## MgAgAs-type hafnium nickel tin, -1.5% uniaxial deformation along [111]
LDA results
computed band gap E_g: 0.3 eV
expt.: HfNiSn (F-43m): band gap 0.49 eV (roughly, above 200 K, from the activation of conduction, on a single crystal)

## Co₃PtGeSi₃ (R3, no. 146), (0001) in-plane biaxial strain of +1.2%
GGA-PBE results
computed band gap E_g: 0.0 eV

## Cs2AgSbBr6 double perovskite (Fm-3m), -2% biaxial strain in the (001) plane
r²SCAN results
computed band gap E_g: 1.0 eV
expt.: unstrained Cs2AgSbBr6 (double perovskite, Fm-3m): band gap 1.64 eV (indirect)

## AgBiNb₂O₆ (Pmm2, no. 25)
GGA-PBE results
computed band gap E_g: 0.2 eV